Calculated properties

crystal, symmetry, system, theory, remark, result, measured
MgGeP2, "I-42d, No. 122", temperature: 300, Boltzmann equation in PBEsol, -, "mean lattice thermal conductivity at 300 K by the Boltzmann equation in PBEsol 16.35 W/(m K); lattice thermal conductivity in its worst direction at 300 K by the Boltzmann equation in PBEsol 15.72 W/(m K); ratio of the best direction's lattice thermal conductivity to the worst's at 300 K by the Boltzmann equation in PBEsol 1.12; mean width of the phonons, as a share of their frequency, at 300 K by the Boltzmann equation in PBEsol 0.94 %; share of the lattice thermal conductivity that is tunnelling between modes at 300 K by the Boltzmann equation in PBEsol 1.28 %", -
Sr2CuSi3, "Fmmm, No. 69", (012) surface, DFT-r2SCAN, -, work function 3.36 eV, -
AgScSe2, "P2_12_12_1, No. 19", -, DFT-r2SCAN, -, lattice thermal conductivity in its best direction at 300 K by the Boltzmann equation in r2SCAN 0.91 W/(m K), -
tetragonal SrSnO3, I4/mcm, -, "MPB, on r²SCAN with the gap of HSE06", -, least pitch of two waveguides at 450 nm 874 nm, -
famatinite-type Cu3AsSe4, -, -, DFT-r2SCAN, -, "phonon-limited resistivity at 300 K along the best direction in r2SCAN, with any correction for spin-orbit coupling 65.98 μΩ cm", -
YCrO4, "I4_1/a, No. 88", -, r²SCAN+U, without LO-TO splitting, highest zone-center phonon 832 cm-1, "YCrO4 (I41/amd): highest zone-centre phonon 863.1 cm⁻¹ (powder, Raman)"
DyAl, Pm-3m, -, DFT-r2SCAN, -, density 6.84 g/cm³; energy above competing phases 39 meV/atom; states at Fermi level 0.31 per eV per atom, DyAl (cubic): density 6.298 g/cm³ (X-ray density)
breyite (CaSiO3), P-1, -, GW (G0W0@r²SCAN), -, calculated band gap 7.99 eV, -
Ti3O3N2, "Cmcm, No. 63", -, r²SCAN+U, -, bulk modulus 196 GPa, -
Mg3Ir2P2, "Cmcm, No. 63", -, "phonons alone in PBEsol, at 300 K, with spin-orbit coupling", -, "phonon-limited resistivity at 300 K, with spin-orbit coupling 107.02 μΩ cm; mean free path of electrons at 300 K, with spin-orbit coupling 4.7 nm", -
Y5Zr3N8, "R-3m, No. 166", -, DFT-r2SCAN, -, plasma energy in r2SCAN 5.56 eV; resistivity at 300 K of a square wire 8 nm wide in r2SCAN 34.0 μΩ cm; phonon-limited resistivity at 77 K by Ziman's formula in r2SCAN 0.88 μΩ cm; Drude lifetime of the electrons at 300 K in r2SCAN 10.5 fs; rise of the phonon-limited resistivity with temperature at 300 K in r2SCAN 0.469 % per K; ratio of the highest to the lowest resistivity by direction in r2SCAN 1.02, -
La3MnFeS7, P63, (10-11) surface, DFT-r2SCAN, may be polar, surface energy 0.75 J/m2, -
ordered Zr0.75Ti0.25N, "R-3m, No. 166", -, DFT-PBEsol, -, formation energy -1.90 eV/atom, -
double perovskite Sr2YIrO6, "P2_1/c, No. 14", -, DFT-r2SCAN, -, formation energy -2.60 eV/atom, -
Sm3TiSb5, "P6_3/mcm, No. 193", (10-10) surface, DFT-PBEsol, -, surface energy 0.65 J/m2, -
Cu2MgSiTe4, "I-42m, No. 121", -, DFT-r2SCAN, -, calculated least direct gap 1.08 eV, -
SmSnBi, "Cmcm, No. 63", (010) surface, r²SCAN+rVV10, -, surface energy 0.98 J/m2, -
CaAsP2, "P-1, No. 2", -, DFT-HSE06, -, calculated least direct gap 0.44 eV; density 3.46 g/cm³; energy above competing phases 11 meV/atom, -
kesterite Cu2BeSnSe4, -, -, phonons at Γ and the response to a field (r²SCAN), -, "static permittivity, as AMSET was given it 13.3; polar phonon's effective energy 28 meV", -
Ba4Ti3O10, "I4/mmm, No. 139", -, DFT-HSE06, -, calculated band gap 3.23 eV, -
Mg3SbN, Pm-3m, -, r²SCAN+rVV10, -, calculated Kane energy of the transition across the least direct gap 3.64 eV, -
BeCdSi2P4, "I-4, No. 82", -, DFT-r2SCAN, -, lattice thermal conductivity in its best direction at 300 K by the Boltzmann equation in r2SCAN 20.56 W/(m K); rise in the lattice thermal conductivity in r2SCAN at 300 K with one isotope of each element 4.58 %, -
zinc-blende BeSe, -, temperature: 600, Boltzmann equation in r²SCAN+rVV10, -, "mean lattice thermal conductivity at 600 K by the Boltzmann equation in r2SCAN 53.83 W/(m K); lattice thermal conductivity in its worst direction at 600 K by the Boltzmann equation in r2SCAN 53.83 W/(m K); ratio of the best direction's lattice thermal conductivity to the worst's at 600 K by the Boltzmann equation in r2SCAN 1.00; mean width of the phonons, as a share of their frequency, at 600 K by the Boltzmann equation in r2SCAN 0.64 %; share of the lattice thermal conductivity that is tunnelling between modes at 600 K by the Boltzmann equation in r2SCAN 0.39 %", -
InSnBi, "Pnma, No. 62", -, "r²SCAN+rVV10, from the Fermi surface", -, mean plasma frequency 6.01 eV, -
Ba3GeO, "Pnma, No. 62", -, r²SCAN+rVV10, -, largest acousto-optic figure of merit for longitudinal sound 292.31 10⁻¹⁵ s³/kg; largest Brillouin figure n⁷p²/ρv 13535 10⁻⁹ m² s/kg; change of the mean refractive index with pressure 46.07 10⁻³ per GPa; largest stress-optic coefficient 92.7 per TPa, -
BiGa2S4, P4/nnc, -, DFT-r2SCAN, -, formation energy -0.71 eV/atom, -
Pt2In3, "P-3m1, No. 164", -, "Ziman's formula (on r²SCAN's electron-phonon coupling, with PBEsol's spin-orbit correction)", -, "rise of the phonon-limited resistivity with temperature at 300 K in r2SCAN, with any correction for spin-orbit coupling 0.345 % per K", -
In4Se3S, P63mc, -, DFT-r2SCAN, -, density 5.04 g/cm³; energy above competing phases 5 meV/atom; cohesive energy 3.20 eV/atom, -
KTeCl5, "Cc, No. 9", -, DFT-r2SCAN, -, volume 31.3 Å³/atom, -
SrZnPF, "P4/nmm, No. 129", -, phonons at Γ and the response to a field (r²SCAN), -, "static permittivity, as AMSET was given it 15.0; polar phonon's effective energy 38 meV", -
CaBi3O6, "R-3, No. 148", -, "r²SCAN, from the optical spectrum", -, plasma energy of the free electrons 2.69 eV, -
HfMoZn4, F-43m, (211) surface, DFT-r2SCAN, -, surface energy 2.02 J/m2, -